Simulation summary

Q: What does HSE give for Ag2PdO2 (Immm)?
A: The cell volume per atom is 14.0 Å3/atom.
Measurements on Ag2PdO2 (Immm) find a volume of 13.56 Å³/atom (diffraction).

Task: estimate the optB86b-vdW result for MgGa2S4 (P-3m1).
Answer: formation energy -0.96 eV atom⁻¹